{"formula": "AlGaMgTe₄", "sg": "I4̄", "xc": "r²SCAN+rVV10", "remark": "without LO-TO splitting", "highest phonon wavenumber at q = 0 (without LO–TO splitting) [cm⁻¹]": 326}
{"formula": "NbBi₃O₇", "sg": "C222₁", "xc": "r2SCAN", "remark": "has imaginary modes; without LO-TO splitting", "highest phonon wavenumber at q = 0 (without LO–TO splitting) [cm⁻¹]": 824}
{"formula": "Al₆Ge₅", "sg": "R3̄c", "xc": "r2SCAN", "remark": "without LO-TO splitting", "highest phonon wavenumber at q = 0 (without LO–TO splitting) [cm⁻¹]": 345}
{"formula": "WZn₂MgO₆", "sg": "R3", "xc": "r2SCAN", "remark": "without LO-TO splitting", "highest phonon wavenumber at q = 0 (without LO–TO splitting) [cm⁻¹]": 828}
{"formula": "zinc telluride", "sg": "Cmcm", "lab value": "ZnTe (zinc blende, F-43m): highest zone-centre phonon = 177 cm⁻¹ (single crystal, 300 K, off-resonance Raman)", "xc": "r²SCAN+rVV10", "remark": "has imaginary modes; without LO-TO splitting", "highest phonon wavenumber at q = 0 (without LO–TO splitting) [cm⁻¹]": 151}
{"formula": "AlCuGeS₄", "sg": "I4̄", "xc": "r2SCAN", "remark": "without LO-TO splitting", "highest phonon wavenumber at q = 0 (without LO–TO splitting) [cm⁻¹]": 444}
{"formula": "γ-iron(III) oxyhydroxide", "sg": "Cmc2₁", "lab value": "FeO(OH) (alpha, orthorhombic goethite, Pnma): highest zone-centre phonon = 3082 cm⁻¹ (single crystal, 300 K, Raman)", "xc": "r²SCAN+U+rVV10", "remark": "without LO-TO splitting", "highest phonon wavenumber at q = 0 (without LO–TO splitting) [cm⁻¹]": 3131}
{"formula": "InSr₂SbO₆", "sg": "C2/m", "xc": "r2SCAN", "remark": "has imaginary modes; without LO-TO splitting", "highest phonon wavenumber at q = 0 (without LO–TO splitting) [cm⁻¹]": 754}
{"formula": "potassium yttrium diphosphate", "sg": "P2₁/c", "xc": "r2SCAN", "remark": "without LO-TO splitting", "highest phonon wavenumber at q = 0 (without LO–TO splitting) [cm⁻¹]": 1219}
{"formula": "CaMg(AsO4)F", "sg": "C2/c", "xc": "r2SCAN", "remark": "without LO-TO splitting", "highest phonon wavenumber at q = 0 (without LO–TO splitting) [cm⁻¹]": 863}
{"formula": "VScSbO₆", "sg": "C2/c", "xc": "r²SCAN+U", "remark": "without LO-TO splitting", "highest phonon wavenumber at q = 0 (without LO–TO splitting) [cm⁻¹]": 738}
{"formula": "potassium heptafluoroprotactinate(V)", "sg": "C2/c", "xc": "r2SCAN", "remark": "without LO-TO splitting", "highest phonon wavenumber at q = 0 (without LO–TO splitting) [cm⁻¹]": 543}
{"formula": "ScPdZnO₄", "sg": "C2/c", "xc": "r2SCAN", "remark": "without LO-TO splitting", "highest phonon wavenumber at q = 0 (without LO–TO splitting) [cm⁻¹]": 619}
{"formula": "In2SbP", "sg": "I-42d", "xc": "r²SCAN+rVV10", "remark": "without LO-TO splitting", "highest phonon wavenumber at q = 0 (without LO–TO splitting) [cm⁻¹]": 315}
{"formula": "RhPdF₆", "sg": "P2₁/c", "xc": "r2SCAN", "remark": "without LO-TO splitting", "highest phonon wavenumber at q = 0 (without LO–TO splitting) [cm⁻¹]": 553}
{"formula": "Ge3Te2Se", "sg": "P3m1", "xc": "r²SCAN+rVV10", "remark": "without LO-TO splitting", "highest phonon wavenumber at q = 0 (without LO–TO splitting) [cm⁻¹]": 192}